Simulation summary

ScYSi<sub>2</sub>O<sub>7</sub> [C2, no. 5] was studied in PBEsol, where its cell volume per atom equals 12.1 Å3/atom. Within HSE06, Ag<sub>4</sub>CaSrS<sub>4</sub> [C2/m, no. 12] is found to have a mean bond length between the Sr site and its 6 nearest neighbours of 2.962 Å. Within PBEsol, Sn<sub>2</sub>CdPb<sub>3</sub>S<sub>6</sub> [C2/m, no. 12] is found to have a Debye temperature (elastic) of 228.2 K. Within rSCAN, ordered Sn<sub>0.125</sub>Si<sub>0.375</sub>Ge<sub>0.5</sub> [R3m, no. 160] (remark: doubtful: it includes the strain energy of another functional's geometry) is found to have a formation energy from the elements of 0.07 eV/atom. Li<sub>2</sub>RbSbBr<sub>6</sub> [R-3, no. 148] was studied in LDA, where its cell volume per atom equals 31.3 Å3/atom. GaCo<sub>3</sub>Sc<sub>2</sub> [R-3m, no. 166] (at 2.5 GPa) was studied in HSE06 (remark: without LO-TO splitting), where its highest phonon wavenumber at q = 0 (without LO–TO splitting) equals 376 1/cm. Within PBEsol, Ga<sub>3</sub>Mg [Pm-3m, no. 221] is found to have a cell volume per atom of 17.6 Å3/atom. Within HSE06, Sn<sub>2</sub>AuBaGe [I4mm, no. 107] is found to have a cell volume per atom of 26.3 Å3/atom. Within BEEF-vdW, BaCdAgGe2 [I-4m2] is found to have a formation energy from the elements of -0.35 eV/atom. Within PBEsol, ferroelectric NbLiO<sub>3</sub> (+1% biaxial strain in the (0001) plane) (remark: without LO-TO splitting) is found to have a highest phonon wavenumber at q = 0 (without LO–TO splitting) of 874 1/cm. Experiment gives unstrained NbLiO3 (R-3) a highest zone-centre phonon of 738 cm⁻¹ (powder, Raman scattering). Within r2SCAN, B<sub>3</sub>PAsSb [P3m1, no. 156] (at 2 GPa) is found to have a cell volume per atom of 14.3 Å3/atom. LaAuO<sub>2</sub> [R-3m, no. 166] (on the lattice of AgLaO2) was studied in HSE06, where its theoretical minimum direct band gap equals 3.996 eV. Within LAK, Pt<sub>4</sub>ScHfMg<sub>2</sub>Sr<sub>2</sub> [C222, no. 21] (remark: doubtful: it includes the strain energy of another functional's geometry) is found to have a formation energy from the elements of -0.99 eV/atom. Within HSE06+BSE, coesite (SiO2) [C2/c] is found to have a binding energy of the first direct exciton of 1.016 eV and an index of refraction n at a wavelength of 589 nm accounting for electron-hole attraction of 1.642. Experiment gives it a refractive index of 1.6 (coesite, at 589 nm). Experiment gives SiO2 (α-quartz, P3121) an exciton binding energy of 0.6 eV (single crystal, approximate, absorption edge minus first exciton peak). Within r2SCAN+D4, CuBC<sub>4</sub>N<sub>4</sub> [P-43m, no. 215] (-4.5% uniaxial strain along [001], other dimensions held) is found to have a strain energy per atom of 7.741 meV atom⁻¹ and a uniaxial stress σ (positive in tension) of -3.618 GPa. Ag<sub>2</sub>LaSi<sub>2</sub> [Fmmm, no. 69] was studied in BLYP, where its theoretical E<sub>g</sub> equals 0.00 eV. IrSF [P3m1, no. 156] (at 6 GPa) was studied in GW (G0W0@r2SCAN), where its theoretical minimum direct band gap equals 2.963 eV. SnIn<sub>2</sub>GeTe<sub>4</sub> [P2/m, no. 10] was studied in r2SCAN, where its cell volume per atom equals 29.8 Å3/atom. GaNi<sub>2</sub>Pd [P4/mmm, no. 123] (-1.6% biaxial strain in the (110) plane) was studied in HSEsol, where its density of states N(E) averaged over approximately E<sub>F</sub> ± 0.2 eV equals 0.227 states/eV per atom, its degree of spin polarisation around E<sub>F</sub> equals -13.78 %, its largest on-site spin moment equals 0.674 Bohr magnetons, its strain energy per atom equals 2.168 meV atom⁻¹ and its mean in-plane stress (negative in compression) equals -5.269 GPa. Within PET-MAD-S 1.6 (machine-learned potential), Y2TeSeF2 [C2/m] is found to have a compression modulus of 67 GPa. Within rVV10, VS<sub>2</sub> [P6<sub>3</sub>mc, no. 186] is found to have a formation energy from the elements of -0.98 eV/atom. CdHg3Zn4Te8 [P3m1] was studied in Stillinger-Weber (force field), where its shear modulus (VRH average) equals 18.07 GPa, its Young's modulus E in the Hill approximation equals 48.19 GPa, its C11 equals 78.88 GPa, its C12 equals 38.19 GPa, its C13 equals 32.41 GPa and its C33 equals 71.57 GPa. Ga<sub>4</sub>SiGeTe<sub>2</sub> [I-4, no. 82] was studied in HSE06 (remark: doubtful: it includes the strain energy of another functional's geometry), where its ΔE<sub>mix</sub> vs. I-42d Ga<sub>2</sub>SiTe and I-42d Ga<sub>2</sub>GeTe equals 0.433 meV atom⁻¹. Within optB88-vdW, Sb4O2S2TeSe [Cm] (+2% uniaxial strain along [010], other dimensions held) is found to have a theoretical minimum direct band gap of 0.877 eV.